First-principles data

Q: What does HSE06@PBE give for the K1 Sb1 Se2(001) surface (P2/c) (film thickness 12.5 Å) (remark: doubtful: the step to a band edge, which was taken from another method's bands, may not hold here)?
A: The ionization energy is 5.28 eV.

Q: What does r2SCAN+rVV10 give for a 2D sheet of Se1 Te1 W1 (in-plane strain ε<sub>xx</sub> = ε<sub>yy</sub> = +1.2%) (remark: doubtful)?
A: The ionization energy is 5.55 eV.

Q: What does PBE0@PBE give for a sheet of monoclinic InSe (C2/m) (4 layers)?
A: The ionization energy is 6.14 eV.

Task: estimate the r2SCAN+D3(BJ) result for a 2D sheet of 2H-gallium monosulfide (1-layer-thick film).
Answer: ionization energy 6.60 eV
In experiments on GaS (P63/mmc), the ionisation energy is 6.5 eV (ultraviolet photoemission in ultrahigh vacuum).

Task: estimate the HSE result for a neutral Mo vacancy in a sheet of WMoS4 (36-atom cell).
Answer: ionization energy 6.15 eV

Q: What does GGA-PBE give for Ta at the Mo position (Ta<sub>Mo</sub>) in a sheet of Mo1 S1 Se1 (sublattice concentration 1/12) (remark: doubtful)?
A: The ionization energy is 5.24 eV.

Q: What does vdW-DF2 give for the orthorhombic magnesium silicon nitride(010) surface (Pna2<sub>1</sub>) (film thickness 16.2 Å)?
A: The ionization energy is 5.64 eV.

Task: estimate the HSE result for the Hf1 O4 V1(001) surface (P2<sub>1</sub>) (film thickness 9.9 Å) (remark: doubtful: the step to a band edge, which was taken from another method's bands, may not hold here).
Answer: ionization energy 4.29 eV